r2SCAN+D3(BJ) run on C10H11NTe (P-1), at 4 GPa finished: cell volume per atom = 8.6 Å³/atom [lab value: C10H11NTe (P-1) at ambient pressure: volume = 11.24 Å³/atom (294 K, diffraction)]
DFT-PBEsol run on cubic Cu₆GeO₈ (Fm3̄m), at 6 GPa finished: cell volume per atom = 11.8 Å³/atom
DFT-PBEsol run on Ti2Nb2Ge3 (R-3m) finished: cell volume per atom = 17.5 Å³/atom
DFT-r2SCAN run on rhombohedral ordered Mg₀.₄Hg₀.₂Zn₀.₄Se (R3m) finished: cell volume per atom = 25.4 Å³/atom
DFT-r2SCAN run on L12 NbRu3 (Pm-3m), -2.4% uniaxial strain along [110] finished: cell volume per atom = 14.4 Å³/atom
DFT-PBEsol run on SC16 GaAs (Pa-3) finished: cell volume per atom = 20.8 Å³/atom [lab value: GaAs (F-43m): volume = 22.59 Å³/atom (diffraction)]
DFT-PBEsol run on tetragonal U₄Te₃O₄ (I4/mmm), +4.5% strain applied along the [001] axis finished: cell volume per atom = 19.3 Å³/atom
DFT-PBEsol run on orthorhombic Mo₃CAs (Cmcm), (001) in-plane biaxial strain of +1.5% finished: cell volume per atom = 13.6 Å³/atom